CoPtAgAl3 (I4/mmm) by DFT-LDA (remark: doubtful: it includes the strain energy of another functional's geometry) → formation energy per atom -0.55 eV per atom
ordered Sc$_2$Si$_{0.5}$Ge$_{0.5}$Te (P2/m) by optB88-vdW (remark: doubtful: it includes the strain energy of another functional's geometry) → formation energy per atom -1.04 eV per atom
double perovskite Ba$_2$ScNbO$_6$ by HSE06 hybrid DFT → calculated smallest valence-to-conduction band gap at the same k-point 4.277 eV
BaOsF$_6$ (R$\bar{3}$m) by r2SCANh → largest local spin magnetic moment μ$_{spin}$ 1.231 μ_B
Zr$_2$PdNi$_3$Al$_2$ (P3m1) by PET-OMat-S (machine-learned potential) → formation energy per atom -0.68 eV per atom
Hf$_2$CrIr$_2$CuGa$_2$ (P$\bar{4}$m2) by DFT-LDA → magnetic moment 0.17 μB/atom
Nb$_2$MnSe$_4$ (C2/m), spin-paired calculation by AM05 → N(E) within ~0.4 eV of E$_F$ 0.893 states/eV per atom
Sr2PtAuAl12 (I4/mmm) by r2SCAN meta-GGA → volume per atom 20.2 A^3/atom
KLiNb2Se6 (R3) by r2SCAN meta-GGA → orientationally averaged effective hole mass (harmonic average) 0.587 mₑ
Na$_2$MnSiSe$_4$ (P$\bar{4}$) by r2SCANh → magnetic moment 0.00 μB/atom
NaInS$_2$ (I$\bar{4}$2d) by HSE06 hybrid DFT → calculated smallest valence-to-conduction band gap at the same k-point 3.124 eV, orientationally averaged effective hole mass (harmonic average) 0.736 mₑ
MgZr2Pt4Zn (R-3m), R-3m order with 100% unlike pairs by HSE06 hybrid DFT → N(E) within ~0.4 eV of E$_F$ 0.430 states/eV per atom
I2Br (C2), +1% uniaxial strain along [100] by GW (G₀W₀@HSE06) (remark: doubtful: the step to a band edge, which was taken from another method's bands, may not hold here) → calculated band gap 2.89 eV
Ti$_2$Co$_4$AgIr (P4/mmm) by optB86b-vdW → calculated band gap 0.00 eV
Sc$_3$HfCo$_4$ (Pmmm), +1.5% (001) biaxial strain by GGA-PBEsol → magnetic moment 0.16 μB/atom
Bi2O2Se (Immm), on the lattice of Bi2O2S by N12 (remark: doubtful) → orientationally averaged effective hole mass (harmonic average) 0.617 mₑ; vs experiment: unstrained Bi2O2Se (I4/mmm): hole mass 2.41 m_e (single crystal, longitudinal, ARPES)